Calculated properties

[HSE06] FeSbO4 (iron antimonate) (P2/c): cell volume per atom = 11 A^3/atom
[r2SCAN] Fe3Ir13 (Amm2): calculated electronic band gap = 0.0 eV
[HSE06] TlPO4 (thallium(III) phosphate) (I41/amd): calculated electronic band gap = 3.0 eV
[r2SCAN] Cs2Ba4Sc20Hf2Ge6N17 (I4/mmm): net magnetic moment μ = 0.0 μB/atom
[G₀W₀@r2SCAN] SrBe2N2 (I4/mcm): calculated E_g^G₀W₀ = 3.57 eV
[r2SCAN+rVV10] AcBr3 (actinium bromide) (P63/m), (23-50) slab: γ_surf = 0.3 J/m^2
[r2SCAN] PuNi3-type PrNi3: calculated density = 8.78 g/cc, signed distance to the hull of all other phases (positive above) = 6 meV atom⁻¹, electronic density of states at the Fermi level N(E_F) = 0.75 per eV per atom
[r2SCAN] CsTi6Ru8Os8Al8As2 (P4/mmm): cell volume per atom = 16 A^3/atom
[r2SCAN] Co2P (dicobalt phosphide) (Fm-3m): G = 125 GPa, Young's modulus = 320 GPa
[r2SCAN] W4Co4B3C (Pm): G = 199 GPa, Young's modulus = 504 GPa
[r2SCAN] Bi2Re2O9 (Pbcn): ΔE_f = -1.6 eV atom⁻¹
[HSE06] Mg4Ti3O10 (I41/a): calculated electronic band gap = 4.8 eV
[r2SCAN] Sc3CO2 (Immm): G = 137 GPa, Young's modulus = 329 GPa
[HSE06] Hg3As4O12I2 (C2/c): calculated electronic band gap = 2.2 eV
[HSE06] K2NaY2(AsO4)3 (I41/acd): calculated electronic band gap = 5.5 eV
[r2SCAN] KSc3Hf2N6 (P-3m1): calculated electronic band gap = 1.1 eV
[r2SCAN] Rb2Ir2PtGe3 (Cmcm): G = 24 GPa, Young's modulus = 61 GPa
[r2SCAN] Ag3VSe4 (P-43m): r2SCAN electronic dielectric constant = 6.25
[r2SCAN] Ti3Au3C2 (P63/mmc), (0001) slab: γ_surf = 0.9 J/m^2
[the study of adsorption in HSE06+D4 (starting from r2SCAN's structures)] Ni5OF8 (P-1), (10-3) surface, slab: large: ΔE_ads(CO) at the HSE06-D4 level = -0.97 eV
[r2SCAN] sillenite Bi12GeO20: cell volume per atom = 16 A^3/atom; vs experimental value: volume 15.82 Å³/atom (diffraction)
[r2SCAN] KBa7Sr7Gd(O2)16 (P1): calculated density = 5.09 g/cc, signed distance to the hull of all other phases (positive above) = 45 meV atom⁻¹, cohesive energy of the solid = 4.60 eV atom⁻¹
[HSE06] GdTaO4 (gadolinium tantalate) (P21/c): calculated electronic band gap = 5.3 eV
[HSE06] Li2Mg3SnP4 (I-42m): calculated min. direct gap = 2.00 eV, calculated SOC-corrected band gap = 1.98 eV